DFT results

Ti-Ni-Cu-Al compound TiNiCuAl in No. 216 by r2SCAN+rVV10 => volume 12.8 Å³ per atom
Cu3Au-type Ir3Ti, at 10 GPa by r2SCAN => density of states within about 0.2 eV of the Fermi level 0.616 states/eV per atom, mean Fermi velocity 5.126 10⁵ m/s
HfAs in P4/nmm by PBEsol => volume 19.1 Å³ per atom
Mo2Ti2CN in No. 44 by LDA => calculated band gap 0.00 eV
OsCs2O2Br4 in No. 12 by PBEsol (remark: without LO-TO splitting) => top optical phonon 935 cm⁻¹
CaMg2BN3 in No. 194 by vdW-DF-cx => density of states within about 0.4 eV of the Fermi level 0.188 states/eV per atom
GaIn3PAs3 in No. 38 by LDA (remark: without LO-TO splitting) => top optical phonon 305 cm⁻¹
Ir-Pt-Sn compound Ir3PtSn8 in No. 221 by HSE06 => volume 21.5 Å³ per atom
Sc2Cu2SeSTe2 in No. 5 by MACE-MPA-0+D3(BJ) (machine-learned potential) => volume 21.0 Å³ per atom
Zn4HgS2Te3 in No. 160 by Stillinger-Weber (force field) => shear modulus (Hill average) 27.94 GPa, Young's modulus (Hill average) 75.08 GPa, elastic constant C11 134.4 GPa, elastic constant C12 69.58 GPa, elastic constant C13 53.26 GPa, elastic constant C33 108.0 GPa
Ti-Au compound Ti3Au in No. 123, +2% biaxial strain in the (001) plane, other dimensions held by PET-OMAD-S (machine-learned potential) => lowest optical phonon at the zone centre (negative if imaginary) 91.77 cm⁻¹
magnesium cadmium zinc oxide (MgCdZnO3) in No. 44 by PBEsol => transverse speed of sound in a polycrystal 2.408 km/s, elastic Debye temperature 343.3 K
Cd3Se2Te in No. 156 by PBEsol (remark: without LO-TO splitting) => top optical phonon 189 cm⁻¹
chlorine azide in No. 36 by QSGW => calculated smallest direct gap 6.989 eV
Pt-Cu compound PtCu2 in No. 164 by PBEsol+SOC => density of states within about 0.2 eV of the Fermi level 0.365 states/eV per atom, mean Fermi velocity 7.688 10⁵ m/s
cadmium beryllium telluride (Cd4BeTe5) in No. 44 by r2SCAN => lowest optical phonon at the zone centre (negative if imaginary) 30.40 cm⁻¹, mean lattice thermal conductivity at 300 K 3.623 W/(m K), mean lattice thermal conductivity at 300 K with a single isotope of each element 3.671 W/(m K)
Mg-Y-Sc-Pt compound MgYScPt2 in No. 119, +1.5% biaxial strain in the (001) plane by HSE06 (remark: without LO-TO splitting) => top optical phonon 334 cm⁻¹
Mo2Ti3Si2C7 in No. 160, -1.5% biaxial strain in the (0001) plane by HSE06 => calculated band gap 0.00 eV
lithium magnesium gallium sulfide (LiMg2GaS4) in No. 121 by r2SCAN => density 2.453 g/cm³, mean distance to the nearest neighbour 2.348 Å, lattice constant a 5.647 Å, lattice constant c 10.76 Å, mean distance from the Mg site to its 4 nearest neighbours 2.443 Å
GaAlSSe2 in Cc by r2SCAN => static permittivity 8.8
Hf-Mo-Pd compound Hf2MoPd in No. 123 by PBEsol => lowest optical phonon at the zone centre (negative if imaginary) 82.06 cm⁻¹
Na4H2O2BrCl in No. 6 by CAM-B3LYP => calculated band gap 7.75 eV
HgBeSi2P4 in No. 82 by r2SCAN => lowest optical phonon at the zone centre (negative if imaginary) 88.90 cm⁻¹, mean lattice thermal conductivity at 300 K 14.57 W/(m K), lattice thermal conductivity across the c axis at 300 K 14.66 W/(m K), mean lattice thermal conductivity at 300 K with a single isotope of each element 14.77 W/(m K)
ordered Na0.5Li0.5O in No. 194 by LDA => elastic Debye temperature 644.7 K
VLiNaKTe4 in No. 82 by HSE06 => energy of formation -0.73 eV per atom
Rb2TaSI5 in I4mm by HSE06 => volume 42.1 Å³ per atom
La3AuS6 in P-1, -1.2% biaxial strain in the (001) plane by PET-OMat-S (machine-learned potential) => volume 25.9 Å³ per atom
cobalt platinum palladium silicide (Co2PtPdSi2) in No. 99, +0.75% uniaxial strain along [110] by PBEsol => density of states within about 0.2 eV of the Fermi level 0.766 states/eV per atom, energy relative to the unstrained cell 0.560 meV/atom, uniaxial stress, positive in tension 1.798 GPa
AlHf2SiGe in No. 44 by r2SCAN+SOC => density of states within about 0.2 eV of the Fermi level 0.349 states/eV per atom
ZnCdSe2 in Pmc21 by r2SCAN0 => calculated band gap 2.80 eV [experimental value: ZnCdSe2 (alloy, F-43m): band gap = 2.1 eV (experimental value quoted from Adachi's 2009 compilation)]
Mn-Fe compound Mn3Fe5 in No. 155 by LAK => net moment 3.08 μB per atom
Ba3SrMg4 in Im-3m by HSEsol => calculated band gap 0.00 eV